Simulation summary

Crystal & Symmetry & System & experiment & Method & Remark & Result \\
\hline
AgTe & Pnma & on the r2SCAN structure & band gap = 0.73 eV (orthorhombic) & DD-r²SCANH & - & calculated minimum direct energy gap 0.77 eV \\
GdPt2 & Fd-3m & - & net moment = 2.33 μB/atom (roughly, by magnetic measurements) & vdW-DF-cx & in its own antiferromagnetic order & net magnetization 0.00 μB/atom \\
orthorhombic cesium lead tribromide & - & geometry: r2SCAN-rVV10 & - & HISS & - & calculated minimum direct energy gap 2.85 eV \\
monazite-(Nd) (neodymium orthophosphate) & - & - & b = 6.95 Å (diffraction, on the paper's own axes) & r²SCAN+D4 & - & unit-cell edge length a 6.397 angstrom; b lattice parameter 6.963 angstrom; c-axis lattice parameter 8.134 angstrom; lattice parameter β 126.30 degrees \\
rhombohedral pentasilver orthoperiodate (Ag$_{5}$IO$_{6}$) & R$\bar{3}$c & - & - & r²SCAN0 & - & formation energy -0.26 eV atom⁻¹ \\
half-Heusler IrMnSn & - & - & - & vdW-DF2 & - & formation energy -0.13 eV atom⁻¹ \\
C15 Laves phase CeIr$_{2}$ & - & - & - & revPBE & - & formation energy -0.78 eV atom⁻¹ \\
zinc-blende InSb & F-43m & - & C44 = 30.2 GPa (ZnS type, single crystal, adiabatic) & AM05 & - & elastic tensor component C$_{33}$ 59.5 GPa; elastic tensor component C$_{44}$ 28.0 GPa; elastic tensor component C$_{66}$ 28.0 GPa \\
monoclinic aluminum triiodide (AlI$_{3}$) & P2$_{1}$/c & - & volume = 41.17 Å³/atom (diffraction) & MS2 & - & atomic volume 46.9 A^3/atom \\
orthorhombic EuLiPSe$_{4}$ & Ama2 & - & - & r²SCANh & - & formation energy -1.09 eV atom⁻¹ \\
ilmenite NiTiO3 & R-3 & - & volume = 10.08 Å³/atom (diffraction) & r²SCAN+U & - & atomic volume 10.1 A^3/atom \\
pyrochlore lanthanum zirconium oxide & - & - & a = 10.795 Å (powder XRD at ambient conditions) & PBEsol & - & unit-cell edge length a 10.737 angstrom \\
thenardite (Na2SO4) & Fddd & - & static permittivity = 7.9 (298 K) & r²SCAN+D4 & - & low-frequency dielectric constant 5.2 \\
cubic GdRh & Pm$\bar{3}$m & - & - & r2SCAN & - & cohesion energy 5.50 eV atom⁻¹ \\
LaCoGe3 & I4mm & - & volume = 18.67 Å³/atom (diffraction) & RPBE & - & atomic volume 19.4 A^3/atom \\
tetragonal trimanganese tetroxide (Mn$_{3}$O$_{4}$) & I4$_{1}$/amd & - & bulk modulus = 132.6 GPa (synchrotron X-ray diffraction to 7.2 GPa) & RPBE, Reuss's bound, as under hydrostatic pressure & - & K$_{0}$ 90 GPa \\
γ-nickel & - & - & volume = 10.94 Å³/atom (diffraction) & r2SCAN & - & atomic volume 10.5 A^3/atom \\
hexagonal Fe$_{2}$Mo$_{3}$O$_{8}$ & P6$_{3}$mc & - & volume = 11.20 Å³/atom (diffraction) & r²SCAN+rVV10 & - & atomic volume 10.9 A^3/atom \\
hexagonal Mo$_{3}$O$_{8}$Zn$_{2}$ & P6$_{3}$mc & - & smallest direct gap = 1.9 eV (single crystal, photoelectrochemical photocurrent spectrum) & r²SCANh & - & calculated minimum direct energy gap 2.72 eV \\
γ-cuprous iodide & - & - & volume = 29.08 Å³/atom (diffraction) & PBE & - & atomic volume 28.0 A^3/atom \\
BaCuSeF & P4/nmm & - & optical gap = 3.0 eV (at about 300 K) & PBE0 & - & calculated E$_{g}$ 3.30 eV \\
tetragonal InPS$_{4}$ & I$\bar{4}$ & - & a = 5.6 Å (tetragonal) & PBE & - & unit-cell edge length a 5.869 angstrom; c-axis lattice parameter 9.119 angstrom \\
zircon terbium orthovanadate & - & - & C66 = 13.1 GPa & r²SCAN+rVV10 & - & elastic tensor component C$_{33}$ 334 GPa; elastic tensor component C$_{44}$ 49.0 GPa; elastic tensor component C$_{66}$ 15.7 GPa \\
wurtzite-stannite Cu2CdGeS4 & Pmn21 & - & a = 7.692, b = 6.555, c = 6.299 Å (diffraction, on the paper's own axes) & BLYP & - & unit-cell edge length a 7.930 angstrom; b lattice parameter 6.777 angstrom; c-axis lattice parameter 6.486 angstrom \\
rhombohedral ClF$_{6}$Na$_{3}$Sn$_{2}$ & R$\bar{3}$c & r²SCAN-relaxed geometry & band gap = 3.88 eV (UV-vis-NIR diffuse reflectance) & evGW0 & - & calculated E$_{g}$ 6.08 eV \\
SrSn2Se4 & Fdd2 & on the r2SCAN+rVV10 structure & - & HSE06 with spin-orbit coupling & it relaxed far from the starting structure & calculated E$_{g}$ 1.87 eV \\
MnP-type nickel monosilicide & - & - & formation enthalpy = -20.5 kcal/mol (298 K, listed as formation energy) & PBE+D3 & - & formation energy -0.58 eV atom⁻¹ \\
B19 PtTi & - & - & - & SCAN & - & site-resolved spin magnetic moment of Ti 0.31 μB \\
greenockite (cadmium(II) sulfide) & - & - & CdS (F-43m): highest zone-centre phonon = 246 cm⁻¹ (film, 4.1 nm, 100 K, in situ resonant Raman) & r²SCAN-L & without LO-TO splitting & highest-frequency Γ mode without LO–TO splitting 288 1/cm \\
orthorhombic Ba$_{2}$InTe$_{5}$Y & Cmc2$_{1}$ & - & band gap = 1.36 eV (powder, diffuse reflectance) & B3LYP & - & calculated E$_{g}$ 1.83 eV \\
ZnCo2O4 & Fd-3m & - & ZnCo2O4 (spinel, Fd-3m): highest zone-centre phonon = 686.31 cm⁻¹ (A1g, highest Raman mode, cation-disordered electrodeposited film, Raman spectroscopy) & PBE+U & without LO-TO splitting & highest-frequency Γ mode without LO–TO splitting 683 1/cm \\
Cu2MgSiS4 & Pmn21 & - & volume = 18.83 Å³/atom (293 K, diffraction) & revTPSS & - & atomic volume 18.7 A^3/atom \\